{"formula": "ordered TiTa0.5Nb1.5", "sg": "Cmmm", "xc": "DFT-PBEsol", "cell volume per atom [Å³ per atom]": 17.1}
{"formula": "La2Pd2GaAs", "sg": "P-6m2", "xc": "vdW-DF-cx", "remark": "doubtful: it includes the strain energy of another functional's geometry", "enthalpy of formation [eV per atom]": -0.99}
{"formula": "CuAuMnGeSe4", "sg": "I-4", "xc": "PET-OMat-S (machine-learned potential)", "Hill-averaged shear modulus GH [GPa]": 17.53, "polycrystalline Young's modulus (Hill) [GPa]": 47.63, "maximum phonon frequency at Γ (simulation cell) [1/cm]": 230.5, "ν (Hill average)": 0.358}
{"formula": "ordered Ga0.25Al0.75N", "sg": "R3m", "case": "under biaxial strain of +2% in the (0001) plane", "observed": "Ga0.25Al0.75N (alloy, P63mc): band gap = 5.2 eV (film, doped, 295 K, photoluminescence)", "xc": "evGW@r2SCAN", "computed electronic band gap [eV]": 4.66}
{"formula": "PdAuIn4", "sg": "P4/mmm", "xc": "DFT-PBEsol", "remark": "without LO-TO splitting", "top zone-centre optical mode [1/cm]": 168}
{"formula": "Ca4Ag3AuP4", "sg": "Imm2", "xc": "DFT-PBEsol", "mean density of states in a window of roughly ±0.4 eV centred on EF [states/eV per atom]": 0.191, "maximum phonon frequency at Γ (simulation cell) [1/cm]": 319.9, "energy relative to the composition-weighted average of CaAuP and CaAgP in their P63/mmc forms [meV per atom]": 2.386}
{"formula": "CoPd7", "sg": "Fm-3m", "xc": "DFT (r2SCAN)", "cell volume per atom [Å³ per atom]": 14.6}
{"formula": "BaO2V", "sg": "R-3m", "xc": "DFT (r2SCAN)", "remark": "not the ground state", "density [g/cm^3]": 6.450, "mean nearest-neighbour (NN) spacing [Å]": 2.328, "a-axis lattice constant [Å]": 3.416, "lattice parameter c [Å]": 16.83, "mean Ba-site bond distance (CN = 6) [Å]": 2.669}
{"formula": "zirconium nitride (ZrN)", "sg": "P-62m", "observed": "ZrN (Fm-3m): volume = 11.99 Å³/atom (diffraction)", "xc": "OFR2", "cell volume per atom [Å³ per atom]": 13.0}
{"formula": "CuIn2Pd3", "sg": "P4/mmm", "xc": "LAK", "enthalpy of formation [eV per atom]": -0.41}
{"formula": "Al2As3Ga2P", "sg": "Fmm2", "case": "under biaxial strain of +0.75% in the (001) plane", "xc": "DFT-PBEsol", "cell volume per atom [Å³ per atom]": 22.3}
{"formula": "FePtCu2", "sg": "P4mm", "xc": "EAM (force field)", "Hill-averaged shear modulus GH [GPa]": 42.45, "polycrystalline Young's modulus (Hill) [GPa]": 114.9, "elastic constant C11 [GPa]": 197.7, "elastic constant C12 [GPa]": 80.93, "elastic constant C13 [GPa]": 122.1, "elastic constant C33 [GPa]": 137.5}